| Formula | Symmetry | lab value | Method | Result |
|---|---|---|---|---|
| ZnSO4 | I-42m | ZnSO4 (Pnma): formation enthalpy -983 kJ/mol, or -1.698 eV/atom (powder, standard thermochemical table) | r2SCAN+rVV10 | formation energy -1.56 eV per atom |
| CsMnFeF6 | Imma | - | r2SCAN | formation energy -2.88 eV per atom |
| Pr2NiMnO6 | P21/c | - | r2SCAN | density 7.12 g/cm³; energy above competing phases -44 meV/atom |
| CaLu2HfO6 | P2_1 | - | r2SCAN | net magnetic moment 0.00 μB per atom |
| CaIrO3-type sodium magnesium fluoride | - | NaMgF3 (neighborite, perovskite type, Pcmn, Pnma): density 3.058 g/cm³ (X-ray density) | r2SCAN | density 3.18 g/cm³; energy above competing phases 28 meV/atom; cohesive energy 4.57 eV/atom |
| MgIrZn2 | Fm-3m | - | r2SCAN | formation energy -0.30 eV per atom |
| zirconium nitride bromide | P-3m1 | - | r2SCAN+rVV10 | net magnetic moment 0.00 μB per atom |
| SiH4F2·H2O | P21 | - | r2SCAN+D4 | volume 11.8 Å³ per atom |